Calculated properties

rhombohedral LaAgO2 (#166) by DFT (r2SCAN) -> volume 19.4 Å³/atom
orthorhombic ordered AlP0.75As0.25 (#38) by PET-OMat-S (machine-learned potential) -> volume 21.5 Å³/atom
TiMoSeS (P3m1) by DFT-PBEsol -> volume 15.1 Å³/atom
NiPd (P-3m1), 4 + 4 superlattice by MEAM (force field) -> volume 13.1 Å³/atom
monoclinic Ga3PAsSb (#8) by DFT-PBEsol -> volume 23.5 Å³/atom
β-Mg3As2 (#164) by PET-MAD-S 1.6 (machine-learned potential) -> volume 21.2 Å³/atom; vs measured: Mg3As2 (Pn-3m): volume 22.70 Å³/atom (diffraction)
half-Heusler GdPtBi by PET-OMat-S (machine-learned potential) -> volume 26.1 Å³/atom
orthorhombic TiNbSiGe (#25) by DFT-PBE -> volume 16.0 Å³/atom
TaWSiGe (Pmm2), 1 + 1 superlattice by PW91 -> volume 16.3 Å³/atom
PtCoSi2 (Pmc21) by MACE-MPA-0 (machine-learned potential) -> volume 13.4 Å³/atom
monoclinic GaAlO3 (#8) by revPBE -> volume 10.5 Å³/atom
monoclinic PdNiGeSi (#6) by DFT-PBE -> volume 14.4 Å³/atom
InGaAsP (P-4m2), 4 + 4 superlattice by GFN1-xTB (tight binding) -> volume 24.6 Å³/atom
ZrHf2PdSi4 (Pm) by PET-OMat-S (machine-learned potential) -> volume 17.0 Å³/atom
Ag2O (Fm-3m) by DFT-PBEsol -> volume 15.1 Å³/atom; vs measured: Ag2O (Pn-3m): volume 17.98 Å³/atom (diffraction)
rhombohedral ordered In0.5Al0.5Sb (#160) by DFT-PBE -> volume 33.2 Å³/atom
monoclinic TiPt2NiSi4 (#6) by DFT-PBE -> volume 14.8 Å³/atom
orthorhombic TaW2 (#69) by DFT (r2SCAN) -> volume 16.5 Å³/atom
orthorhombic SnSe (#62) by rev-vdW-DF2 -> volume 27.4 Å³/atom; vs measured: SnSe (Fm-3m): volume 27.27 Å³/atom (diffraction)
cubic AgLi2Sb (#225) by r2SCAN+D3(BJ) (remark: doubtful: the cell's symmetry or starting geometry may have kept it from a lower structure) -> volume 16.9 Å³/atom; vs measured: AgLi2Sb (F-43m): volume 17.83 Å³/atom (diffraction)
monoclinic Na2Sb2S3Te (#8) by DFT (LDA) -> volume 23.9 Å³/atom
tetragonal WGeSi (#107) by MACE-MPA-0 (machine-learned potential) -> volume 14.4 Å³/atom
BaCaAl4Pb2Si2 (P3m1), 1 + 1 superlattice by MACE-MPA-0 (machine-learned potential) -> volume 26.0 Å³/atom
triclinic PtRuNi2Si2Ge2 (#1), 2/2 superlattice by DFT-PBEsol -> volume 13.8 Å³/atom